According to HSE, I replacing Se in NbAgCs$_{2}$Se$_{4}$ [C2/c] (1 of 16 replaced) has a calculated widest DOS gap near the Fermi level E$_{F}$ of 1.317 eV, a calculated occupied-unoccupied gap of 1.294 eV, a total spin moment per cell of 1 μB and a maximum local spin moment of 0.663 μB.
At the HSE level, PtFr$_{2}$Te$_{2}$ [Immm] shows a calculated widest DOS gap near the Fermi level E$_{F}$ of 1.683 eV and a calculated occupied-unoccupied gap of 1.683 eV.
According to DSH, S replacing O (3-fold site) in SnBi$_{12}$O$_{20}$ [I23] (1 of 20 replaced) has a calculated widest DOS gap near the Fermi level E$_{F}$ of 3.682 eV and a calculated occupied-unoccupied gap of 3.682 eV. Experiment gives undoped SnBi12O20 (I23) a band gap of 2.86 eV (powder, 295 K, diffuse reflectance).
According to HSE, a neutral Ga vacancy defect in ordered Ga$_{0.2}$Al$_{0.8}$N [Cm] (50-atom simulation cell) has a calculated widest DOS gap near the Fermi level E$_{F}$ of 2.073 eV, a calculated occupied-unoccupied gap of 1.394 eV, a total spin moment per cell of 3 μB and a maximum local spin moment of 0.557 μB.
At the HSE level, PtGaAgO$_{4}$ [Imma] shows a calculated widest DOS gap near the Fermi level E$_{F}$ of 2.300 eV and a calculated occupied-unoccupied gap of 2.300 eV.
According to HSE, Ru replacing Cu in CuBC$_{4}$N$_{4}$ [P-43m] (1 of 4 replaced) has a calculated widest DOS gap near the Fermi level E$_{F}$ of 2.983 eV, a calculated occupied-unoccupied gap of 2.983 eV, a total spin moment per cell of 3 μB and a maximum local spin moment of 1.969 μB.
According to HSE12s, a neutral O interstitial in Rb4AuBr3 [Cmmm] (32-atom cell) has a calculated widest DOS gap near the Fermi level E$_{F}$ of 3.024 eV and a calculated occupied-unoccupied gap of 3.024 eV.
At the LDA+U level, VB$_{2}$F$_{8}$ [C2/m] shows a calculated widest DOS gap near the Fermi level E$_{F}$ of 3.064 eV and a calculated occupied-unoccupied gap of 3.064 eV.
At the RS-DDH level, a neutral native Ca interstitial in CaPS$_{3}$ [R-3] (40-atom simulation cell) shows a calculated widest DOS gap near the Fermi level E$_{F}$ of 3.215 eV and a maximum local spin moment of 0.046 μB.
According to DFT-LDA, Ge replacing Si (site 1 of 6) in PtSi$_{3}$As$_{2}$ [P1] (1 of 18 replaced) has a calculated widest DOS gap near the Fermi level E$_{F}$ of 0.241 eV and a calculated occupied-unoccupied gap of 0.241 eV.
According to DD-r2SCANH, AlCd$_{2}$LiSe$_{4}$ [I-4] has a calculated widest DOS gap near the Fermi level E$_{F}$ of 3.225 eV and a calculated occupied-unoccupied gap of 3.225 eV.
According to GGA-PBEsol, Y replacing Sc in thortveitite-type Sc$_{2}$Ge$_{2}$O$_{7}$ (1 of 6 replaced) has a calculated widest DOS gap near the Fermi level E$_{F}$ of 4.183 eV and a calculated occupied-unoccupied gap of 4.183 eV.
According to HSE, a neutral Na vacancy defect in Bi$_{2}$Au$_{3}$Na$_{2}$Rb [R-3m] (32-atom simulation cell) has a calculated widest DOS gap near the Fermi level E$_{F}$ of 0.487 eV and a calculated occupied-unoccupied gap of 0.000 eV.
According to r²SCAN, B replacing C (2-fold site) in CuK$_{3}$C$_{4}$N$_{4}$ [R3c] (1 of 8 replaced) has a calculated widest DOS gap near the Fermi level E$_{F}$ of 3.452 eV and a calculated occupied-unoccupied gap of 0.867 eV.
According to HSE12s, Si replacing N (6-fold site) in TaLaN$_{2}$O [Pmc2$_{1}$] (1 of 16 replaced) has a calculated widest DOS gap near the Fermi level E$_{F}$ of 1.072 eV, a calculated occupied-unoccupied gap of 1.072 eV, a total spin moment per cell of 1 μB and a maximum local spin moment of 0.277 μB. In experiments on undoped TaLaN2O (perovskite), the optical gap is 2.0 eV (powder, from absorption onset wavelength, diffuse reflectance).
At the vdW-DF3-opt1 level, RbAgSiF6 [P312] shows a calculated widest DOS gap near the Fermi level E$_{F}$ of 3.210 eV and a calculated occupied-unoccupied gap of 3.210 eV.
According to HISS, BGe11N16 [P1] (remark: doubtful: a hybrid seldom loses a moment, so this one has probably kept a false state from its start) has a calculated widest DOS gap near the Fermi level E$_{F}$ of 3.639 eV, a calculated occupied-unoccupied gap of 0.000 eV and a maximum local spin moment of 0.253 μB.
At the r2SCANh level, Mo replacing Si in orthorhombic SiSe$_{2}$ (1 of 12 replaced) (remark: doubtful) shows a calculated widest DOS gap near the Fermi level E$_{F}$ of 1.215 eV. Measurements on undoped SiSe2 (phase not stated) find a band gap of 2.4 eV.
According to DD-PBE0+SOC, Zn substituting for Cd in MgCdHg2Se4 [I-42m] (1 in 4) has a calculated widest DOS gap near the Fermi level E$_{F}$ of 0.876 eV and a calculated occupied-unoccupied gap of 0.876 eV.
At the r²SCAN level, a neutral Na vacancy defect (site 2 of 2) in ZnNa$_{2}$GeO$_{4}$ [Pc] (32-atom simulation cell) shows a calculated widest DOS gap near the Fermi level E$_{F}$ of 3.324 eV and a calculated occupied-unoccupied gap of 0.000 eV.
According to MS-B86bl, Al$_{2}$Ge$_{2}$O$_{7}$ [P2$_{1}$/m] has a calculated widest DOS gap near the Fermi level E$_{F}$ of 3.549 eV and a calculated occupied-unoccupied gap of 3.549 eV.
According to HSE, Nb substituting for Cr in RbGaCr2O8 [C2/m] (1 in 6) has a calculated widest DOS gap near the Fermi level E$_{F}$ of 2.023 eV, a calculated occupied-unoccupied gap of 1.957 eV, a total spin moment per cell of 1 μB and a maximum local spin moment of 0.811 μB.
At the HSE level, a neutral As vacancy defect (site 2 of 6) in Ga$_{7}$PAs$_{6}$ [Cm] (28-atom simulation cell) shows a calculated widest DOS gap near the Fermi level E$_{F}$ of 0.252 eV and a calculated occupied-unoccupied gap of 0.000 eV.
According to HSE, a neutral Hf vacancy defect in HfTlS$_{2}$F [P2$_{1}$/m] (30-atom simulation cell) has a calculated widest DOS gap near the Fermi level E$_{F}$ of 1.739 eV and a calculated occupied-unoccupied gap of 1.739 eV.